Benchmark for Rb3CuO2 (P21/c)

### Volume
| source | value | notes |
|---|---|---|
| GGA-PBEsol | 23.19 Å³/atom | calculated |
| r²SCAN | 23.62 Å³/atom | calculated |
| r2SCAN+U | 23.52 Å³/atom | calculated |
| HSE06 | 24.02 Å³/atom | calculated |
| PET-MAD-S 1.6 (machine-learned potential) | 23.54 Å³/atom | calculated |
| experiment | 23.79 Å³/atom | diffraction |